Simulation summary

WC gives In$_4$HfGeSi$_2$O$_{14}$ (Cm) (remark: doubtful: it includes the strain energy of another functional's geometry) an E$_{form}$ of -2.13 eV/atom. GFN1-xTB (tight binding) predicts that NbTi3O8 (P2/m) (+1% biaxial strain in the (010) plane) has an average volume per atom of 9.6 Å3/atom. DFT (PBE) predicts that YHg (Pm-3m) has a density of states within about 0.2 eV of the Fermi energy of 1.046 states/eV per atom and a mean Fermi velocity ⟨v$_F$⟩ of 3.637 10⁵ m/s. SevenNet-0 (machine-learned potential) predicts that rutile SnO$_2$ (P4$_2$/mnm) (biaxial ε$_∥$ = +1%, (110) plane) has a lowest optical phonon frequency at Γ (imaginary shown as negative) of 118.2 cm⁻¹. optB88-vdW predicts that NbWO$_5$ (I4mm) (at a pressure of 20 GPa) has a density of states within about 0.2 eV of the Fermi energy of 0.171 states/eV per atom. DFT (r2SCAN) gives LuYOsAu (F-43m) a density of states within about 0.2 eV of the Fermi energy of 0.483 states/eV per atom and a mean Fermi velocity ⟨v$_F$⟩ of 6.975 10⁵ m/s. PET-OMat-S (machine-learned potential) gives Pt$_2$S$_2$SeTe (Cm) (remark: doubtful: it relaxed to a cell whose proportions differ from the given one's by over 8%) an average volume per atom of 22.0 Å3/atom. DFT (PBE) predicts that NiPt (P3m1) (biaxial ε$_∥$ = +1.6%, (11-20) plane) has a density of states within about 0.2 eV of the Fermi energy of 1.555 states/eV per atom, a spin polarization around the Fermi energy of -65.32 %, a maximum site-projected spin moment of 0.837 μ_B, a strain energy E$_s$ of 7.738 meV/atom and a mean in-plane stress σ$_∥$ (positive = tensile) of 5.718 GPa. In experiments on unstrained Ni0.5Pt0.5 (alloy, Fm-3m), the ordered moment is 0.28 μB (for Ni, magnetic diffuse neutron scattering). rev-vdW-DF2 gives AlBN2 (P-6m2) a unit-cell parameter a of 2.874 Å, a c-axis length of 20.78 Å, a density of 2.205 g/cm³ and a ⟨d$_{NN}$⟩ of 1.660 Å. DFT (PBE) predicts that ZrCuHg$_2$ (F-43m) ((001) biaxial strain, ε$_∥$ = +3%, ε$_⊥$ = 0) has a density of states within about 0.2 eV of the Fermi energy of 0.469 states/eV per atom, a mean Fermi velocity ⟨v$_F$⟩ of 5.170 10⁵ m/s, a strain energy E$_s$ of 19.83 meV/atom and a mean in-plane stress σ$_∥$ (positive = tensile) of 5.288 GPa. PBEsol+SOC gives cubic Na$_3$Bi a computed E$_{gap}$ of 0.00 eV. Experiment gives Na3Bi (6-layer polytype, P63/mmc) a band gap of 0.07 eV (film, 3 layers, 4.5 K, scanning tunnelling spectroscopy). PW91 gives ordered AlP$_{0.5}$As$_{0.5}$ (Cm) (at a pressure of 6 GPa) a hole eff. mass (directional harmonic avg.) of 0.312 m0. PBE+D3(BJ) predicts that ordered Ga$_{0.5}$Al$_{0.5}$N (Pm) (remark: doubtful: it includes the strain energy of another functional's geometry) has an E − E(Pmn21) of 0.88 meV/atom. DFT (PBE) predicts that Hf$_2$TiWSi$_8$ (C222) (shear strain of +2.25% between the [001] and [100] directions) has a density of states within about 0.4 eV of the Fermi energy of 0.305 states/eV per atom, a strain energy E$_s$ of 2.603 meV/atom and a shearing stress of 2.504 GPa. DFT (PBEsol) predicts that HfW$_2$Mo$_3$N$_6$ (P-3m1) (at a pressure of 8 GPa) has a density of states within about 0.4 eV of the Fermi energy of 0.382 states/eV per atom. DFT (PBE) gives ordered W$_{0.5}$Mo$_{0.5}$S$_2$ (Cc) (remark: doubtful: it includes the strain energy of another functional's geometry) an E$_{form}$ of -0.85 eV/atom. SCAN predicts that MgZnSe2 (P3m1) (remark: doubtful: it includes the strain energy of another functional's geometry) has an E$_{form}$ of -1.09 eV/atom. DFT (PBEsol) predicts that PtPdSi$_2$ (P2$_1$/m) has an average volume per atom of 14.7 Å3/atom. DFT (PBE) predicts that MnNiAg$_2$ (P4/mmm) (remark: without LO-TO splitting) has a top zone-centre optical mode of 196 cm⁻¹. DFT (r2SCAN) predicts that CaZrCo$_{10}$ (P6/mmm) has a density of states within about 0.4 eV of the Fermi energy of 1.015 states/eV per atom, a spin polarization around the Fermi energy of -67.69 % and a maximum site-projected spin moment of 1.842 μ_B. PBE+D3(BJ) predicts that Ga$_4$Te$_2$SeS (Cm) has a mean Ga-site bond distance (CN = 4) of 2.522 Å. DFT (r2SCAN) predicts that a free-standing 2D crystal of WSeTe (biaxial in-plane strain ε = +4.8%) has a ⟨d$_{NN}$⟩ of 2.646 Å, a z$_{max}$ − z$_{min}$ of the atomic positions of 3.346 Å, a minimum distance from Se to its nearest neighbors of 2.596 Å and a longest Se–neighbour distance in the first coordination sphere of 2.596 Å. DFT (LDA) predicts that SnSi$_3$C$_2$Ge$_2$ (Pmm2) has a density of states within about 0.2 eV of the Fermi energy of 0.276 states/eV per atom. WC gives a free-standing 2D crystal of TiS$_2$ a computed E$_{gap}$ of 0.00 eV. DFT (PBE) predicts that ZrS$_2$ (Fm-3m) (remark: doubtful) has a density of states within about 0.2 eV of the Fermi energy of 0.146 states/eV per atom. MACE-MPA-0 (machine-learned potential) predicts that Ga$_2$TaNbN$_4$ (P3m1) (P3m1 configuration, 20% heteroatomic pairs) has an energy difference ΔE with respect to the P-6m2 arrangement having 40% dissimilar-atom pairs of 45.22 meV/atom. CHGNet 0.3.0 (machine-learned potential) predicts that LaNiBN (P4/nmm) (+1.6% biaxial strain in the (110) plane) has a strain energy E$_s$ of 3.673 meV/atom and a mean in-plane stress σ$_∥$ (positive = tensile) of 2.424 GPa. GW (G0W0 from PBE) predicts that CsInO$_2$ (P6$_3$/mmc) (at a pressure of 16 GPa) has a computed E$_{gap}$ of 4.13 eV. DFT (PBEsol) gives TaNbS5 (P1) an average volume per atom of 22.4 Å3/atom. DFT (PBEsol) predicts that ordered W$_{0.5}$Mo$_{0.5}$O$_3$ (P2$_1$) (uniaxial [100] strain of +0.75%) has an average volume per atom of 13.8 Å3/atom. DFT (PBEsol) predicts that FeCo2Si6 (P-3m1) has a density of states within about 0.2 eV of the Fermi energy of 0.504 states/eV per atom. DFT (PBE) gives TaNbRu$_5$Co (Immm) (+3% axial strain along [100] at fixed cross-section) a computed E$_{gap}$ of 0.00 eV.